Calculations on Rb2CuCl4 (space group Cmce) (+2% biaxial strain in the (001) plane) with PBEsol yield a lattice constant a of 15.87 Å, a lattice constant b of 7.136 Å, a lattice constant c of 6.935 Å, a density of 3.182 g/cm³, a mean distance to the nearest neighbour of 2.592 Å and a shortest distance from Rb to its first shell of neighbours of 3.307 Å. As measured, Rb2CuCl4 (Cmce) has a = 15.54 Å (295 K, neutron powder diffraction, on the paper's own axes).

Calculations on MoSi2-type Cr2Al (-1% uniaxial strain along [110]) with PBE yield a lowest optical phonon at the zone centre (negative if imaginary) of 212.8 cm⁻¹.

Calculations on Sn4GeSi7 (space group Pm) with GFN1-xTB (tight binding) yield a bulk modulus of 73 GPa.

Calculations on AlGa3O6 (space group Cm) (+1.5% biaxial strain in the (001) plane) with PBEsol yield a longest distance from O to its first shell of neighbours of 2.090 Å and a strain normal to the (001) plane of -0.880 %.

Calculations on MgSe (space group F-43m) (on the lattice of MgS) with r²SCAN+D4 yield a bulk modulus of 90 GPa. As measured, MgSe (Fm-3m) has a bulk modulus of 62.8 GPa (powder, energy-dispersive X-ray diffraction under pressure).

Calculations on AgCu5AlSn (space group R3m) with PBEsol yield a lattice constant a of 4.226 Å, a lattice constant c of 21.57 Å, a density of 8.529 g/cm³ and a mean distance to the nearest neighbour of 2.490 Å.

With r2SCAN, we obtain for Ge3Si (space group P63mc) a lowest optical phonon at the zone centre (negative if imaginary) of 55.04 cm⁻¹.

Calculations on InZn4VO7 (space group P63/mmc) with r2SCAN yield a largest spin moment on one atom of 1.860 μB.

Calculations on TaRuCoAl (space group P4mm) (+1.5% biaxial strain in the (001) plane) with r2SCAN yield a volume of 14.1 Å³/atom.

With PBE+U, we obtain for Pb2SnTiO6 (space group Fm-3m) (at 3 GPa) a theoretical smallest direct gap of 2.679 eV.

With PET-OMat-S (machine-learned potential), we obtain for 211 MAX phase Nb2AlC (+1.5% biaxial strain in the (0001) plane) a volume of 15.1 Å³/atom.

With PBE, we obtain for Al4C2Ge (space group R3m) (at 9 GPa) a density of 3.622 g/cm³, a mean distance to the nearest neighbour of 2.086 Å and a change in volume of -8.796 %.

With MACE-MPA-0 (machine-learned potential), we obtain for Na2BiSbO6 (space group R3) a formation energy of -1.56 eV/atom.

Calculations on SrMn3O6 (space group C2/m) with PBE+U yield a lattice constant a of 21.00 Å, a lattice constant b of 3.997 Å, a lattice constant c of 5.712 Å and a β of the conventional cell of 98.40 °.

With r²SCAN+D4, we obtain for LaGaO3 (space group Imma) (-0.75% biaxial strain in the (010) plane) a theoretical smallest direct gap of 4.413 eV. In experiments on unstrained LaGaO3 (orthorhombic perovskite, Pnma), the band gap is 4.4 eV.

Calculations on Al2O3 (space group R-3) (+4.5% shear strain between [1-100] and [0001]) with rigid-ion Morse (force field) yield an energy relative to the unstrained cell of 5.214 meV/atom and a shear stress of 4.285 GPa.

With PET-MAD-S 1.6 (machine-learned potential), we obtain for Sr4AlVO8 (space group C2/m) a volume of 12.9 Å³/atom.

Calculations on TiSO5 (space group Pnma) with r2SCAN yield a theoretical band gap of 2.60 eV.

With LDA, we obtain for BaSrZr2O6 (space group Amm2) (-0.5% biaxial strain in the (001) plane) a theoretical smallest direct gap of 3.469 eV.

Calculations on cubic BaZrO3 (+1.5% uniaxial strain along [001]) with mBJ yield a mean electron effective mass of 0.61 m_e.

With optB88-vdW, we obtain for SnHfO3 (space group R-3) (-3% biaxial strain in the (0001) plane) a hole mass (harmonic mean over directions) of 0.571 m_e, an energy relative to the unstrained cell of 20.83 meV/atom and a mean in-plane stress, positive in tension of -6.348 GPa.

Calculations on Mg10CdPb (space group P-62m) with PBEsol yield a density of states within about 0.4 eV of the Fermi level of 0.392 states/eV per atom.

Calculations on HgP4 (space group P21/c) with PBEsol (remark: without LO-TO splitting) yield a highest zone-center phonon frequency of 461 cm-1.

With r2SCAN, we obtain for Ru3Cu2NiAl6 (space group Cmmm) (-2.4% uniaxial strain along [010]) a density of states within about 0.4 eV of the Fermi level of 0.275 states/eV per atom, an energy relative to the unstrained cell of 7.278 meV/atom and a uniaxial stress, positive in tension of -7.450 GPa.

With PBEsol, we obtain for osbornite (TiN) a volume of 9.4 Å³/atom. Experimentally, TiN (Fm-3m) has a volume of 9.49 Å³/atom (diffraction).

Calculations on a 2D form of ZrVP2Cl2 with AM05 yield a net magnetic moment of 0.16 μB/atom.

With PBEsol, we obtain for AgBF4 (space group Cmcm) a formation energy of -2.27 eV/atom.

With AM05, we obtain for a sheet of ZrVAs2Cl2 (remark: doubtful: it includes the strain energy of another functional's geometry) a formation energy of -0.73 eV/atom.

With Tersoff (force field), we obtain for SiGe (space group R-3m) (-1% biaxial strain in the (0001) plane) an energy relative to the unstrained cell of 2.715 meV/atom and a mean in-plane stress, positive in tension of -2.071 GPa.

With PBE, we obtain for SnWO5 (space group Pmn21) (+3% uniaxial strain along [100]) a volume of 14.6 Å³/atom.

With GFN1-xTB (tight binding), we obtain for rock-salt SiC (space group Fm-3m) (+3.6% uniaxial strain along [111]) a lowest optical phonon at the zone centre (negative if imaginary) of 207.0 cm⁻¹.

With PET-OMat-S (machine-learned potential), we obtain for Li2HfCoP2 (space group P-4m2) a lowest optical phonon at the zone centre (negative if imaginary) of 123.1 cm⁻¹.